Simulation summary

compound, symmetry, case, theory, remark, highest optical phonon frequency at Γ [cm-1], observed
WInO4, P21/c, -, HSE06, without LO-TO splitting, 738, -
D019 Mn₃Sn, -, -, r2SCAN, without LO-TO splitting, 229, -
Mg2ZnSSe2, Cmc21, -, PBEsol, without LO-TO splitting, 333, -
CuNiTi, "I4mm, #107", -, PBEsol, without LO-TO splitting, 286, -
high-pressure clinoenstatite (MgSiO3), C2/c, -1.5% biaxial strain in the (001) plane, r2SCAN, without LO-TO splitting, 1087, "unstrained MgSiO3 (R-3): highest zone-centre phonon 802 cm⁻¹ (powder, 293 K, Raman spectroscopy)"
AgBiF₄, "I4₁/amd, #141", -, r2SCAN+D4, without LO-TO splitting, 422, -
CdI₄Li₂, "I-42m, #121", -, HSE06, without LO-TO splitting, 279, -
Cu₃P, "Pm-3m, #221", -, HSE06, without LO-TO splitting, 419, -
F₆NiPt, "R-3, #148", "biaxially strained by +1.5% in the (10-10) plane, cell otherwise fixed", PBEsol, without LO-TO splitting, 551, -
BeS₃Zn₂, "Imm2, #44", -, PBEsol, without LO-TO splitting, 547, -
Mg2YAs2, P-3m1, -, PET-OMat-S (machine-learned potential), without LO-TO splitting, 276, -
AgF₆RbTi, "P312, #149", -, r2SCAN+D3(BJ)-ATM, without LO-TO splitting, 593, -
Pt₈Ta, "I4/mmm, #139", uniaxially strained by +1.6% along [100], r2SCAN, without LO-TO splitting, 176, -
Cu₃Mg₂P, "R-3m, #166", in the unit cell of Mg₂Cu₃As, MACE-MPA-0 (machine-learned potential), without LO-TO splitting, 255, -
CdF₆LiRb, "P312, #149", -, HISS, "doubtful: the run may have ended in a false, metastable or unconverged electronic or spin state; without LO-TO splitting", 476, -
Pd₅Ti₃, "P4/mmm, #123", (110) in-plane biaxial strain of -0.8%, MEAM (force field), without LO-TO splitting, 271, -
AlGa₃N₃Sb, "P3m1, #156", -, r2SCAN, without LO-TO splitting, 742, -
AgPtZr₆, "Pm-3, #200", -, PBEsol, without LO-TO splitting, 234, -
rutile TaO2, P42/mnm, -, HSE06, without LO-TO splitting, 706, -
Y2PBi, P4/nmm, -, PET-MAD-S 1.6 (machine-learned potential), without LO-TO splitting, 327, -
AuCu₃Zn₄, "P4/mmm, #123", -, PET-MAD-S 1.6 (machine-learned potential), without LO-TO splitting, 200, -
Sc2ZrTe4, Cmmm, -, PBEsol, without LO-TO splitting, 241, -
MgZn5SSe5, Pm, -, MACE-MPA-0+D3(BJ) (machine-learned potential), without LO-TO splitting, 336, -
Sc2SeTe2, R-3m, +0.75% shear strain between [1-100] and [11-20], r2SCAN+rVV10, without LO-TO splitting, 271, -
Al2PSb, Pmc21, -, r2SCAN, without LO-TO splitting, 420, -
Mo₃N₅Ta₂, "P-6m2, #187", -, PBEsol, without LO-TO splitting, 581, -
S₂Se₂TiW, "P-6m2, #187", in the unit cell of WNbS₂Se₂, HSE06+D3(BJ), without LO-TO splitting, 443, -
InAlPAs, Pmm2, -, PBEsol, without LO-TO splitting, 399, -
Ti2TaBi, P4/mmm, -, HSE12s, without LO-TO splitting, 249, -
AlInN₄Sc₂, "Pm, #6", uniaxially strained by -1% along [010], PBEsol, without LO-TO splitting, 669, -
AuKNaP, "Ama2, #40", -, r2SCAN, without LO-TO splitting, 331, -
rhombohedral Bi, -, (11-20) in-plane biaxial strain of +0.8%, HSE06, without LO-TO splitting, 117, "unstrained Bi (rhombohedral (A7), R-3m): highest zone-centre phonon 98 cm⁻¹ (Raman)"